Computed values

| Formula | Space group | System | Theory | Cell volume per atom [Å³/atom] | experiment |
|---|---|---|---|---|---|
| Pd₂AgAuZn | Cmcm | - | hybrid DFT (HSE06) | 16 | - |
| Ac₂SeTeF₂ | P3̄m1 | - | SevenNet-l3i5 (machine-learned potential) | 25 | - |
| CuNiAl₁₂ | R3̄ | -0.5% uniaxial strain along [11-20] | DFT (r2SCAN) | 15 | - |
| Hf2Zr2Pt3Au | Fmm2 | - | PET-MAD-S 1.6 (machine-learned potential) | 19 | - |
| Ga4AlAs2Sb3 | Imm2 | +2% biaxial strain in the (100) plane | PET-OMAD-S (machine-learned potential) | 27 | - |
| IrGa₂Al₆ | P6̄2m | - | DFT-PBEsol | 16 | - |
| Ge₃Si₆C | R3m | +2% biaxial strain in the (0001) plane | DFT-PBEsol | 19 | - |
| Pb4CdTe5 | I4/mmm | - | AM05 | 33 | - |
| ZrSnS₂Se₂ | Cm | +3% biaxial strain in the (010) plane | PET-MAD-S 1.6 (machine-learned potential) | 27 | - |
| Be₈CoIrAl₂ | P4̄m2 | +1% uniaxial strain along [100] | DFT-PBEsol | 9 | - |
| C22H12S4 | P-1 | at 1 GPa | HSE06+D3 | 10 | C22H12S4 (P-1) at ambient pressure: volume = 10.92 Å³/atom (93 K, diffraction) |
| SrAuO2 | C2/m | - | PET-OMAD-S (machine-learned potential) | 15 | - |